DFT results

MACE-MPA-0 (machine-learned potential) gives ScTi$_3$N$_4$ in P6$_3$/mmc, hexagonal a mean atomic volume of 9.9 Å^3/atom.
PET-OMat-S (machine-learned potential) predicts that TiAlO3 in Pnma (+4.5% biaxial strain in the (001) plane) has a mean atomic volume of 9.9 Å^3/atom.
OFR2 gives Y$_2$InGa$_2$As$_5$ in I4mm, tetragonal a mean atomic volume of 21.9 Å^3/atom.
DFT (PBEsol) gives rock-salt indium(II) telluride (+2.4% uniaxial strain along [111]) a mean atomic volume of 29.1 Å^3/atom. In the lab, unstrained InTe (Fm-3m) shows a volume of 29.22 Å³/atom (diffraction).
DFT (PBEsol) predicts that CuIn$_5$ in P4/mmm, tetragonal (-4.5% biaxial strain in the (100) plane) has a mean atomic volume of 22.0 Å^3/atom.
DFT (PBEsol) gives Mo$_2$Al$_3$ in I4/mmm, tetragonal (at 3 GPa) a mean atomic volume of 14.8 Å^3/atom.
PET-MAD-S 1.6 (machine-learned potential) gives CaLaLiSSe$_2$ in Cmcm, orthorhombic a mean atomic volume of 24.8 Å^3/atom.
PET-OMat-S (machine-learned potential) predicts that Ti3Pt2NiSi3 in P3m1 has a mean atomic volume of 16.2 Å^3/atom.
DFT (PBEsol) predicts that CoNiAl3 in Imm2 (-0.5% biaxial strain in the (100) plane) has a mean atomic volume of 12.9 Å^3/atom.
EAM (force field) gives Ni$_2$AgCu$_3$ in P4/mmm, tetragonal (remark: doubtful: it relaxed to a cell whose proportions differ from the given one's by over 8%) a mean atomic volume of 12.7 Å^3/atom.
DFT (PBEsol) predicts that IrAl2 in Fm-3m has a mean atomic volume of 16.6 Å^3/atom.
PET-OMat-S (machine-learned potential) predicts that Ti7Ni6 in R-3m has a mean atomic volume of 13.7 Å^3/atom.
GFN1-xTB (tight binding) gives SnGe in Amm2 a mean atomic volume of 20.2 Å^3/atom.
DFT (r2SCAN) gives PdCo$_3$SiGe$_3$ in Cm, monoclinic (-2.4% biaxial strain in the (100) plane) a mean atomic volume of 13.2 Å^3/atom.
r2SCAN+rVV10 gives YCo$_2$NiGa$_4$ in R-3m, rhombohedral (-0.5% uniaxial strain along [0001]) a mean atomic volume of 14.6 Å^3/atom.
MS0 gives rhombohedral perovskite lanthanum gallium oxide a mean atomic volume of 11.9 Å^3/atom. Experimentally, it has a volume of 11.91 Å³/atom (diffraction).
DFT (r2SCAN) predicts that TiTaGe in P4/nmm, tetragonal has a mean atomic volume of 17.1 Å^3/atom.
rev-vdW-DF2 gives HfIrCu in Cmcm, orthorhombic a mean atomic volume of 16.1 Å^3/atom.
PET-MAD-S 1.6 (machine-learned potential) predicts that Pb$_5$SSe$_4$ in C2/m, monoclinic (+1% biaxial strain in the (001) plane) has a mean atomic volume of 29.3 Å^3/atom.
PET-OMat-S+D3(BJ) (machine-learned potential) predicts that Ba$_3$ZrTi$_2$O$_9$ in Amm2, orthorhombic (-1% biaxial strain in the (001) plane) has a mean atomic volume of 13.4 Å^3/atom.
rVV10 gives Cl (elemental chlorine) in Pbca, orthorhombic (at 2 GPa) (remark: doubtful: it relaxed to a cell whose proportions differ from the given one's by over 8%) a mean atomic volume of 23.5 Å^3/atom. Measurements on Cl (Cmce) at ambient pressure find a volume of 28.35 Å³/atom (100 K, diffraction).
hybrid DFT (HSE06) gives Ag15P4S16Cl3 in I-43d (+3% biaxial strain in the (110) plane) a mean atomic volume of 22.8 Å^3/atom. Measurements on unstrained Ag15P4S16Cl3 (I-43d) find a volume of 21.49 Å³/atom (diffraction).
r2SCAN+D3(BJ) predicts that C$_{10}$H$_{10}$Br$_6$IN$_2$P in C2/m, monoclinic (at 2 GPa) has a mean atomic volume of 14.2 Å^3/atom.
DFT (r2SCAN) gives Mg$_2$SnSiN$_4$ in Ama2, orthorhombic a mean atomic volume of 12.2 Å^3/atom.
DFT (r2SCAN) predicts that KNa$_2$Ag$_3$O$_6$ in C2/m, monoclinic has a mean atomic volume of 13.9 Å^3/atom.
DFT (PBEsol) gives ScHfAu$_4$Si$_2$ in Amm2, orthorhombic (-0.8% biaxial strain in the (001) plane) a mean atomic volume of 17.0 Å^3/atom.
PET-OMAD-S (machine-learned potential) predicts that Al$_4$As$_3$Sb in P-4m2, tetragonal has a mean atomic volume of 24.4 Å^3/atom.
DFT (PBEsol) predicts that Co$_7$Ni$_2$Cu in P3m1, trigonal (-1.2% uniaxial strain along [0001]) has a mean atomic volume of 10.4 Å^3/atom.
DFT-LDA predicts that UCo$_3$ in R-3m, rhombohedral (+4.5% biaxial strain in the (0001) plane) has a mean atomic volume of 13.0 Å^3/atom.
DFT (r2SCAN) predicts that L12 ErPt$_3$ has a mean atomic volume of 17.0 Å^3/atom. In the lab, ErPt3 (Pm-3m) shows a volume of 16.63 Å³/atom (diffraction).
DFT-LDA predicts that In$_3$Al$_2$N$_4$Sb in R3m, rhombohedral (at 1.5 GPa) has a mean atomic volume of 16.0 Å^3/atom.
MEAM (force field) gives Cu3Au-type VPt$_3$ (at 6 GPa) a mean atomic volume of 14.1 Å^3/atom. In the lab, VPt3 (Pm-3m) at ambient pressure shows a volume of 14.49 Å³/atom (diffraction).